Computed values

compound	space group	case	measured	method	remark	result
cubic Ni6BSn2	Fm-3m	neutral B antisite on the Ni site, 36-atom cell, from the pure elements	-	DFT (r2SCAN)	-	ΔEf 1.24 eV
tetragonal CuCdHgAlS4	I-4	-	-	hybrid DFT (HSE06)	-	ρ 5.060 g/cm3; average nearest-neighbor distance 2.345 angstrom; cell parameter a 5.608 angstrom; c-axis length 11.10 angstrom; average nearest-neighbor distance around Hg (CN = 4) 2.569 angstrom; average nearest-neighbor distance around Cd (CN = 4) 2.539 angstrom
monoclinic Ba3Pt7Pd2	C2/m	neutral Pt vacancy (7-fold site), 36-atom cell	-	hybrid DFT (HSE06)	-	average DOS within approximately ±0.4 eV of the Fermi level 0.397 states/eV per atom
rhombohedral CaYAsS	R3m	-	-	AM05	doubtful	electron band mass 0.28 mₑ
hexagonal Ba3MnN3	P6_3/m	(0001) surface plane, 13.6 Å film	-	DFT-PBEsol	-	specific surface energy 0.51 J/m2
cubic LaScNi4	F-43m	-	-	DFT (r2SCAN)	-	cell parameter a 7.092 angstrom
TiMoSiGe	Pmm2	As substituting for Ge, 1 in 8	-	hybrid DFT (HSE06)	-	average DOS within approximately ±0.4 eV of the Fermi level 0.445 states/eV per atom
α-Cr	-	vanadium on a lattice site, 1 in 32	-	DFT-PBEsol	-	average DOS within approximately ±0.4 eV of the Fermi level 0.743 states/eV per atom
orthorhombic MgTe	Cmc2_1	-	MgTe (P63mc): volume 33.00 Å³/atom (diffraction)	LAK	-	mean atomic volume 34.7 A^3/atom
Sr2FeO3	Immm	neutral Fe vacancy, 30-atom cell	-	B3LYP	-	calculated widest band gap in the vicinity of the Fermi level 2.274 eV; calculated energy of the lowest unoccupied state relative to the highest occupied state 2.274 eV; net spin magnetisation per cell 14 Bohr magnetons; highest spin magnetic moment among all atomic sites 3.424 Bohr magnetons
tetragonal BaNb4O6	P4/mmm	-	-	TM	-	average DOS within approximately ±0.4 eV of the Fermi level 0.260 states/eV per atom
Nb2W2STe7	P3m1	Sb substituting for S, 1 in 4	-	r²SCAN+rVV10	-	average DOS within approximately ±0.4 eV of the Fermi level 0.489 states/eV per atom
monoclinic SiO2	C2/c	substitutional vanadium on the Si site (site 1 of 2), 16.7% V	-	DFT-PBEsol	-	net spin magnetisation per cell 1 Bohr magnetons; highest spin magnetic moment among all atomic sites 0.747 Bohr magnetons
orthorhombic TaPd2	Immm	-	-	DFT (LDA)	-	average DOS within approximately ±0.4 eV of the Fermi level 0.588 states/eV per atom
fergusonite LaNbO4	-	substitutional Lu on the Nb site, 1 in 4	undoped LaNbO4 (monoclinic fergusonite, C2/c): band gap 4.35 eV (powder, UV-vis diffuse reflectance)	DD-r²SCANH	-	calculated widest band gap in the vicinity of the Fermi level 3.017 eV; calculated energy of the lowest unoccupied state relative to the highest occupied state 2.874 eV; net spin magnetisation per cell 2 Bohr magnetons; highest spin magnetic moment among all atomic sites 0.847 Bohr magnetons
tetragonal Zr4PdPt3In8	I4/mmm	-	-	hybrid DFT (HSE06)	doubtful: it includes the strain energy of another functional's geometry	ΔHf -0.55 eV per atom
HfZrMo4O16	Pm	-	-	DFT-PBEsol	-	electron band mass 0.88 mₑ
orthorhombic TiTa5W6	Immm	-	-	TM	-	average DOS within approximately ±0.4 eV of the Fermi level 0.903 states/eV per atom
monoclinic NiC2N2S2	C2/m	substitutional Pt on the Ni site, 1 in 4	-	DFT (r2SCAN)	-	net spin magnetisation per cell 6 Bohr magnetons; highest spin magnetic moment among all atomic sites 1.464 Bohr magnetons
trigonal Hf2Pd3In	P-3m1	(10-10) surface plane, 12.0 Å film	-	WC	-	calculated bandgap 0.00 eV
MgSc4Ag5	P4/mmm	Hf substituting for Sc (site 2 of 2), 1 in 16	-	DFT (r2SCAN)	-	average DOS within approximately ±0.4 eV of the Fermi level 0.760 states/eV per atom
triclinic Cu4In2Al2S6TeSe	P1	-	-	PET-OMat-S (machine-learned potential)	-	K0 65 GPa
Ti3B2	P4/mbm	Zr substituting for Ti (12-fold site), 1 in 18	-	hybrid DFT (HSE06)	-	ΔE_sub 0.94 eV
cubic ZrRhAs	F-43m	-	-	hybrid DFT (HSE06)	-	calculated bandgap 1.74 eV
orthorhombic InSn2Br5	Fmmm	-	-	DFT-PBEsol	-	calculated widest band gap in the vicinity of the Fermi level 2.022 eV; calculated energy of the lowest unoccupied state relative to the highest occupied state 2.022 eV
tetragonal Pb4CdS5	I4/m	(001) surface plane, 8.8 Å film	-	HISS	-	valence band maximum below the vacuum level 5.18 eV
trigonal Zr2VCN2	P3m1	-	-	DFT (r2SCAN)	-	average DOS within approximately ±0.4 eV of the Fermi level 0.402 states/eV per atom
tetragonal Hf2Sn	I4/mcm	-	-	revTPSS	-	average DOS within approximately ±0.4 eV of the Fermi level 0.453 states/eV per atom
monoclinic TiVSn2S8	C2/m	neutral interstitial Sn, 24-atom cell	-	DFT (r2SCAN)	-	average DOS within approximately ±0.4 eV of the Fermi level 0.249 states/eV per atom; spin polarisation of the electronic states near the Fermi level 35.89 %; net spin magnetisation per cell 3.907 Bohr magnetons; highest spin magnetic moment among all atomic sites 1.671 Bohr magnetons
hexagonal Sr3RhN3	P6_3/m	(0001) surface plane, 5.3 Å film	-	DFT (r2SCAN)	-	average nearest-neighbor distance 2.175 angstrom; separation of the film's two opposite outermost atomic planes 2.683 angstrom; minimum interatomic distance 1.874 angstrom
monoclinic BaMg2Sb2	C2/c	neutral O interstitial, 40-atom cell	-	DFT (r2SCAN)	-	max. displacement of host atoms 0.404 angstrom
tetragonal Cd5OS4	I-4m2	substitutional P on the S site (site 2 of 2), 1 in 12	-	DFT (r2SCAN)	-	net spin magnetisation per cell 1 Bohr magnetons; highest spin magnetic moment among all atomic sites 0.405 Bohr magnetons